Computed values

intermetallic FeCoPd₄Ni₁₀ (space group C2/m), -1% uniaxial strain along [010] by PBEsol => magnetic moment per atom 0.74 μB/atom
TaNb2W5 (space group Cmmm) by r2SCAN => mass density 16.10 g/cm^3, mean NN distance 2.776 Å, cell length a 6.418 Å, b 12.86 Å, cell length c 6.427 Å
tetrafluorobenzene (space group P2₁/c), at 6 GPa by HSE06+D3(BJ) => calculated Eg 4.64 eV
intermetallic TaPt₂ (space group Fd3̄m), on the lattice of TaCo2 by PBEsol => VRH Poisson's ratio 0.330, aggregate compressional wave velocity VP 7.334 km/s, isotropic aggregate VS 3.694 km/s, Debye characteristic temperature from elastic data 535.8 K
intermetallic ScPdCu₃Ni (space group R3m), +1.5% biaxial strain in the (0001) plane by r2SCAN => relative change in the (0001) interplanar spacing -1.280 %
Ti2FeCo9 (space group P4/mmm) by r2SCAN (remark: doubtful) => volume per atom 11.4 A^3/atom
potassium magnesium bismuth fluoride (KMgBiF₆) (space group P312), at 3 GPa by r2SCAN => hole conductivity effective mass (directional harmonic mean) 4.046 m₀
Ta₂Te₈ICl (space group C2) by HSE06+D3(BJ) => calculated Eg 0.69 eV
lanthanum platinum germanide (LaPtGe₂) (space group Cmcm) by PBEsol => density of states N(E) averaged over approximately EF ± 0.2 eV 0.362 states/eV per atom
SnTeS₄ (space group P2/m), +3% shear strain between [100] and [010] by HSE06+D3 => calculated Eg 1.33 eV
intermetallic UPt₂In (space group I4/mmm), +3% biaxial strain in the (001) plane by HISS => density of states N(E) averaged over approximately EF ± 0.4 eV 0.455 states/eV per atom, maximum atom-resolved spin moment 1.940 μB
barium tungsten selenide (BaWSe₃) (space group Pm3̄m) by r2SCAN => formation energy -0.90 eV atom⁻¹
Sn₃Si₅C₆Ge₂ (space group P3m1), +0.8% biaxial strain in the (0001) plane by rev-vdW-DF2 => volume per atom 15.3 A^3/atom
V5ReRu4 (space group P4/mmm) by PBEsol => frequency of the lowest Γ-point optical mode (negative values denote imaginary frequencies) 65.41 cm⁻¹
strontium copper zinc arsenide (Sr₃Cu₂Zn₂As₄) (space group P3̄m1) by HSEsol => calculated Eg 0.46 eV
zirconium vanadium boride (Zr₂V₂B₃) (space group C2/m) by r2SCAN => cell length a 10.87 Å, b 3.369 Å, cell length c 5.441 Å, mass density 5.483 g/cm^3, mean NN distance 2.183 Å, ∠(a, c) of the conventional cell 105.7 deg
intermetallic IrRu₄Ag (space group P3m1), on the lattice of IrCo4Ag by MACE-MPA-0 (machine-learned potential) => second-order elastic constant C44 162.2 GPa, VRH Poisson's ratio 0.330, aggregate compressional wave velocity VP 7.295 km/s, isotropic aggregate VS 3.675 km/s, Debye characteristic temperature from elastic data 523.6 K
iron indium tin oxide (FeIn₂SnO₆) (space group R3̄), spins alternating (10-11) planes by HISS (remark: doubtful) => calculated Eg 1.16 eV
double perovskite Ba₂CuOsO₆ by r2SCAN => density of states N(E) averaged over approximately EF ± 0.2 eV 0.635 states/eV per atom, spin polarisation in the vicinity of the Fermi level 60.93 %, maximum atom-resolved spin moment 1.154 μB
Ni5GaP (space group P4/mmm), +1% biaxial strain in the (100) plane by HSE06 => calculated Eg 0.00 eV
Ni₂Se₃S (space group C2/m), C2/m order with 42% unlike pairs by r2SCAN+D3(BJ) => cell length a 11.48 Å, b 3.495 Å, cell length c 11.48 Å, mass density 6.220 g/cm^3, mean NN distance 2.318 Å, ∠(a, c) of the conventional cell 116.4 deg
intermetallic Zr₂MnZn (space group P4/mmm), at 7.5 GPa by PBEsol => cell length a 4.437 Å, cell length c 3.220 Å, mass density 7.933 g/cm^3, mean NN distance 2.741 Å
intermetallic MnIrCoAl (space group P4/nmm) by PBEsol+DMFT => highest long-lived on-site d-electron moment in the paramagnetic (PM) phase 3.483 μB, max. instantaneous d moment 3.663 μB
plutonium palladium carbide (PuPd₃C) (space group Pm3̄m) by LDA => magnetic moment per atom 1.01 μB/atom
RhTeBr (space group P3m1) by r2SCAN+rVV10 => compression modulus 33 GPa
Au₆Si₂O₇ (space group P2/c) by r2SCAN => mass density 10.53 g/cm^3, mean NN distance 1.860 Å, cell length a 8.483 Å, b 5.441 Å, cell length c 10.38 Å, ∠(a, c) of the conventional cell 117.2 deg
AlB2-type VB2 (space group P6/mmm), -1.6% biaxial strain in the (0001) plane by PBEsol => frequency of the lowest Γ-point optical mode (negative values denote imaginary frequencies) 501.1 cm⁻¹
Mg₂Cd₄Se₄TeS (space group Cm) by PET-OMat-S (machine-learned potential) (remark: without LO-TO splitting) => top zone-centre optical mode 311 cm⁻¹
Li₂PbSnS₂Se₂ (space group P4̄2₁m) by PBEsol => volume per atom 24.3 A^3/atom
Cu₂GeSeTe₂ (space group Cmc2₁) by SevenNet-0 (machine-learned potential) => modulus of rigidity (Hill average) 7.09 GPa, E_VRH 20.24 GPa, VRH Poisson's ratio 0.428, aggregate compressional wave velocity VP 3.126 km/s, isotropic aggregate VS 1.112 km/s, Debye characteristic temperature from elastic data 127.3 K
delafossite CuInO2 (space group R-3m) by SevenNet-l3i5+D3(BJ) (machine-learned potential) => volume per atom 13.8 A^3/atom; vs experimental value: volume 13.60 Å³/atom (diffraction)
intermetallic Nb₅MoCo₄ (space group P4/mmm), -1.5% biaxial strain in the (001) plane, other dimensions held by LDA => density of states N(E) averaged over approximately EF ± 0.2 eV 1.128 states/eV per atom